Simulation summary

## KRhSb (potassium rhodium antimonide) (P4/nmm, tetragonal)
r2SCAN+rVV10 results
crystallographic density D_x: 5.51 g/cm^3
energy above the convex hull of competing phases: 40 meV/atom
E_coh: 3.64 eV atom⁻¹
D(E_F): 0.77 per eV per atom

## Na23Sb7S32 (C2), (100) surface
r2SCAN meta-GGA results
remark: perhaps lowered by a distortion
specific surface energy: 0.30 J/m²

## TiIrGa5 (P4/mmm), (113) surface
r2SCAN meta-GGA results
remark: perhaps lowered by a distortion
specific surface energy: 0.95 J/m²

## S4SiZn2 (I-4, tetragonal)
HSE06 hybrid DFT results
calculated direct band gap: 4.01 eV

## TlBiO3 (thallium bismuth oxide) (R-3, rhombohedral)
vdW-DF3-opt2 results
formation energy: -0.91 eV atom⁻¹

## intermetallic Fe9Co2Cu (P4/mmm, tetragonal)
r2SCAN meta-GGA results
bulk modulus B: 180 GPa

## BaGaN3TaTh (Cmcm, orthorhombic)
r2SCAN meta-GGA results
shear modulus G: 63 GPa
Young's modulus E: 161 GPa

## Ag2S3Si (Cc, monoclinic)
HSE06 hybrid DFT results
calculated direct band gap: 2.94 eV

## GeNiO3 (R-3, rhombohedral), ion: Cu, by: interstitial, directions: 1
HSE06 (on a learned potential's structures, which DFT didn't relax again where its forces were small, with any size correction from that potential's own relaxations, and in HSE06's lattice) results
E_m (Cu_i, lowest-barrier path, HSE06): 1.38 eV

## InGaN2 (C2)
r2SCAN meta-GGA results
crystallographic density D_x: 6.61 g/cm^3
energy above the convex hull of competing phases: 50 meV/atom
E_coh: 4.03 eV atom⁻¹

## GeAs (germanium arsenide) (Cmce, orthorhombic)
r2SCAN meta-GGA results
net magnetic moment μ: 0.00 μ_B/atom

## CaNiGa (P4/nmm)
DFT (PBEsol) results
formation energy: -0.44 eV atom⁻¹

## Mg3N2 (magnesium nitride) (Ia-3, cubic)
r2SCAN, without spin-orbit coupling, averaged at 300 K, over all directions results
avg. m_h*: 4.39 m_e

## Ba32Ga12O (P1), (301) surface
RPBE results
remark: relaxed again to a volume 13% larger than its try's
DFT-RPBE adsorption energy E_ads of N: -1.23 eV

## TeO2 (tellurium dioxide) (P2_1/c, monoclinic)
r2SCAN+rVV10 results
net magnetic moment μ: 0.00 μ_B/atom

## NaCl-type holmium monosulfide
HSE06 hybrid DFT results
cell volume per atom: 20.4 Å³/atom
observed: volume = 20.36 Å³/atom (diffraction)

## CdRh2S4 (cadmium rhodium sulfide) (Fd-3m, cubic)
r2SCAN+rVV10 results
net magnetic moment μ: 0.00 μ_B/atom

## AgC2GaO6 (R-3, rhombohedral)
r2SCAN+rVV10 results
cell volume per atom: 10.5 Å³/atom

## Cs2Cu2MgI6 (cesium copper magnesium iodide) (P2_1/m, monoclinic), (101) facet
r2SCAN+rVV10 results
specific surface energy: 0.15 J/m²

## Al2CaGeTb2Te8 (P2_1/m, monoclinic)
r2SCAN+rVV10 results
remark: 4f levels left out
calculated energy gap: 1.38 eV

## Cs2NaGaF6 (cesium sodium gallium fluoride) (Fm-3m, cubic), (210) facet
r2SCAN meta-GGA results
specific surface energy: 0.44 J/m²

## BiScO4 (P2/c), (11-1) surface
HSE06, as a correction to r2SCAN results
remark: a learned potential puts a cut that couldn't be used 0.09 J/m² lower
HSE06 ionization potential: 8.48 eV
E_vac − E_C (HSE06): 5.83 eV

## Na2SeS4 (P21/c)
HSE06+D3 results
calculated energy gap: 2.16 eV

## Cd2GaGe2InN6 (I-42d, tetragonal)
r2SCAN meta-GGA results
net magnetic moment μ: 0.00 μ_B/atom

## Hf2Bi (P63/mmc), (10-12) surface
DFT (PBEsol) results
E_vac − E_F: 3.95 eV

## Y16InSi11 (yttrium indium silicide) (P-4, tetragonal)
r2SCAN meta-GGA results
cell volume per atom: 24.7 Å³/atom

## intermetallic CoGa3 (P4_2/mnm, tetragonal)
r2SCAN meta-GGA results
formation energy: -0.19 eV atom⁻¹
observed: formation enthalpy = -118 kJ/mol (give or take 0.023, by high-temperature direct synthesis calorimetry)

## Sc2Fe2I (scandium iron iodide) (P6_3/mmc, hexagonal)
r2SCAN meta-GGA results
shear modulus G: 34 GPa
Young's modulus E: 87 GPa

## Sr3Te2S (P-3m1)
HSE06 hybrid DFT results
calculated direct band gap: 3.13 eV
calculated fundamental gap including spin–orbit effects: 2.12 eV

## SrLaMgFeO6 (Cm), neutral O vacancy
r2SCAN+rVV10 results
net moment change per monovacancy (ΔM_vac): 1.33 μB

## Al6Bi2C9Hf4NaZr2 (P-3m1, trigonal)
r2SCAN meta-GGA results
crystallographic density D_x: 7.89 g/cm^3
energy above the convex hull of competing phases: 53 meV/atom
E_coh: 6.13 eV atom⁻¹
D(E_F): 0.22 per eV per atom

## intermetallic Mo2NiRu(112) surface (I4/mmm, tetragonal), spin polarisation off
r2SCAN meta-GGA results
E_vac − E_F: 4.91 eV